Calculated properties

PET-MAD-S 1.6 (machine-learned potential) gives monoclinic SrSeF$_6$ in C2/m (remark: doubtful: it relaxed to a cell whose proportions differ from the given one's by over 8%) an atomic volume of 18.1 Å³/atom. TM predicts that hexagonal Nb$_3$AlC$_2$ in P6$_3$/mmc has an atomic volume of 13.3 Å³/atom. PET-OMAD-S (machine-learned potential) gives rhombohedral CdTl$_4$P$_4$S in R3m an atomic volume of 26.7 Å³/atom. r2SCAN meta-GGA gives rhombohedral InGaMgO$_4$ in R3m an atomic volume of 11.6 Å³/atom. DFT (PBEsol) gives tetragonal La$_2$ScZn in P4mm an atomic volume of 25.9 Å³/atom. rVV10 gives monoclinic Hf$_2$Zr$_2$Se$_3$S$_2$Te$_3$ in Pm an atomic volume of 27.7 Å³/atom. SCAN+rVV10 gives cubic TiCu$_5$ in F$\bar{4}$3m an atomic volume of 12.2 Å³/atom. HISS gives monoclinic Pd$_{10}$ZnAg in C2/m an atomic volume of 15.0 Å³/atom. HSE06 hybrid DFT gives rhombohedral LaLiO$_2$ in R$\bar{3}$m an atomic volume of 17.7 Å³/atom. sX-LDA gives hexagonal Xe in P6$_3$/mmc (external pressure of 4.5 GPa) an atomic volume of 38.4 Å³/atom. DFT (PBEsol) gives trigonal Tl$_2$ZrF$_6$ in P$\bar{3}$m1 (external pressure of 2.5 GPa) an atomic volume of 16.0 Å³/atom. rev-vdW-DF2 predicts that trigonal Rb$_2$LiIrBr$_6$ in P$\bar{3}$m1 (+2.4% isotropic strain within the (11$\bar{2}$0) plane) has an atomic volume of 30.9 Å³/atom. PET-MAD-S 1.6 (machine-learned potential) gives β-Mg$_2$V$_2$O$_7$ an atomic volume of 12.1 Å³/atom. As measured, it has a volume of 12.13 Å³/atom (diffraction). HSE06 hybrid DFT gives As3BN4 in P-43m an atomic volume of 11.6 Å³/atom. rVV10 gives SbN9 in R-3 (at 4 GPa) an atomic volume of 12.7 Å³/atom. r2SCAN meta-GGA predicts that inverse spinel Mg2SnO4 in Imma has an atomic volume of 11.5 Å³/atom. PET-OMAD-S (machine-learned potential) predicts that TaTi3C2N2 in I4/mmm has an atomic volume of 9.9 Å³/atom. r2SCAN+SOC predicts that orthorhombic NbV$_3$Ni$_8$ in Immm (+1% isotropic strain within the (001) plane) has an atomic volume of 11.9 Å³/atom. PET-OMat-S (machine-learned potential) gives orthorhombic ordered HgSe$_{0.75}$Te$_{0.25}$ in Pmm2 an atomic volume of 32.3 Å³/atom. PET-MAD-S 1.6 (machine-learned potential) gives orthorhombic Sr$_2$MgSb$_2$ in Cmc2$_1$ an atomic volume of 34.1 Å³/atom. DFT (PBEsol) predicts that Mg3RhCu2 in P-3m1 has an atomic volume of 14.9 Å³/atom. HSE06 hybrid DFT predicts that AuZn2 in C2/m has an atomic volume of 15.7 Å³/atom. DFT (PBEsol) predicts that hexagonal TiAu$_5$ in P$\bar{6}$2m has an atomic volume of 16.7 Å³/atom. rigid-ion Morse (force field) gives Mg3Zn5O8 in P3m1 an atomic volume of 11.8 Å³/atom.